Calculated properties

Crystal; Space group; System; Functional; Remark; Result; measured
Mg4Au4Cd3Ga; P-43m; -; DFT (PBEsol); without LO-TO splitting; highest zone-center phonon frequency 228 cm-1; -
Ga4AlBAs6; P3m1; -; GFN1-xTB (tight binding); -; "elastic constant C44 27.74 GPa; Poisson's ratio (Hill average) 0.303; Vickers hardness (empirical estimate) 4.650 GPa; longitudinal speed of sound in a polycrystal 4.727 km/s; transverse speed of sound in a polycrystal 2.514 km/s; elastic Debye temperature 299.6 K"; -
CaRu2C2; Fddd; -; PBEsol+DMFT; -; "largest lasting moment of a d shell in the paramagnet 0.030 μB; largest instantaneous moment of a d shell 1.486 μB; mass enhancement of the quasiparticles 1.069"; -
fluorite-type cobalt disilicide; Fm-3m; strained +6.75% in shear between [110] and [001]; DFT (PBEsol); without LO-TO splitting; highest zone-center phonon frequency 361 cm-1; -
B5P3NSb; R3m; -; HSE06 hybrid DFT; -; density of states within about 0.2 eV of the Fermi level 0.028 states/eV per atom; -
CuAuTe2; P3m1; -; DFT (PBEsol); -; volume 26 Å³/atom; -
Ba2Cu2CoO2S2; I4/mmm; under an applied pressure of 9 GPa; HSE06 hybrid DFT; -; largest spin moment on one atom 2.405 μB; Ba2Cu2CoO2S2 (I4/mmm) at ambient pressure: ordered moment 4.45 μB (for Co, powder neutron diffraction)
WRu5Al4; P4/mmm; -; PET-OMat-S (machine-learned potential); -; volume 14 Å³/atom; -
Na2TlInBr4; P2/m; -; MACE-MPA-0 (machine-learned potential); without LO-TO splitting; highest zone-center phonon frequency 141 cm-1; -
Ag4Ni; C2/m; -; r2SCAN meta-GGA; doubtful; volume 16 Å³/atom; -
SrPd2Pt2Ag; Imm2; -; HISS; -; bulk modulus 121 GPa; -
HfPt5Al; P4/mmm; -; DFT (PBEsol); -; bulk modulus 219 GPa; -
GaAl3N3P; Cm; -; r2SCAN meta-GGA; -; volume 13 Å³/atom; -
CdInGaTe4; I-4; -; DFT (PBEsol); -; lowest optical phonon at the zone centre (negative if imaginary) 46.85 cm⁻¹; -
Na2TaBiO6; R3; under biaxial strain of +0.8% in the (10-10) plane; DFT (PBEsol); -; "lowest optical phonon at the zone centre (negative if imaginary) 53.72 cm⁻¹; mean electronic relative permittivity 6.070; long-wavelength refractive index (mean over directions) 2.464"; -
body-centered cubic vanadium metal; -; -1.5% [111] uniaxial strain; AM05; -; volume 13 Å³/atom; unstrained V (Im-3m): volume 13.94 Å³/atom (diffraction)
MoSiB4; P6/mmm; -; MACE-MPA-0 (machine-learned potential); -; volume 10 Å³/atom; -
LiPr2O3H; Immm; -; v2-sregTM; -; calculated band gap 0.0 eV; -
TaGe; I41md; -; HSE06 hybrid DFT; -; "density of states within about 0.2 eV of the Fermi level 0.675 states/eV per atom; mean Fermi velocity 2.752 10⁵ m/s"; -
Zr4N; Cmmm; -; DFT-LDA; doubtful: it includes the strain energy of another functional's geometry; formation energy -0.8 eV/atom; -
RbGaGeBr6; P312; using the RbScGeBr6 cell parameters; HSE06 hybrid DFT; -; calculated band gap 3.0 eV; -
Sc8S5O7; C2; -; DFT (PBEsol); -; volume 16 Å³/atom; -
Cs2HgSiSe4; I-42m; -; DFT (PBEsol); without LO-TO splitting; highest zone-center phonon frequency 392 cm-1; -
Sc2Zn4AlGa3; C222; -; DFT (PBEsol); -; formation energy -0.3 eV/atom; -